Calculated properties

Compound	Symmetry	Case	Theory	Volume [Å³/atom]	observed
Sr2Zn2BiSbF2	P4mm	-	BLYP	24.4	-
IrPS	No. 198	+2.4% strain applied along the [001] axis	PBEsol	15.1	-
SnPb3Cl4I4	P1	-	LDA	32.5	-
Sb2Se2Te	No. 166	-	MACE-MPA-0+D3(BJ) (machine-learned potential)	27.9	Sb2Se2Te (R3m): volume = 28.79 Å³/atom (diffraction)
In2S3	R-3c	+0.5% biaxial strain in the (10-10) plane	HSE06	22.2	unstrained In2S3 (R-3c): volume = 21.83 Å³/atom (diffraction)
YCuOSe	No. 129	pressure: 2.5 GPa	N12	15.4	-
InSbO4 (indium antimonate)	No. 63	-	r²SCAN	14.5	-
Cs2SeBr6	Fm-3m	-	PBEsol	33.9	-
RbNaCdS2	No. 119	-	HSE06	27.2	-
HfCuGa5	No. 123	-	vdW-DF3-opt1	16.5	-
MgPb2Sn2S5	Imm2	-	r2SCAN+rVV10+SOC	23.8	-
Cd3HgS3Te	No. 7	-	PET-OMat-S (machine-learned potential)	28.6	-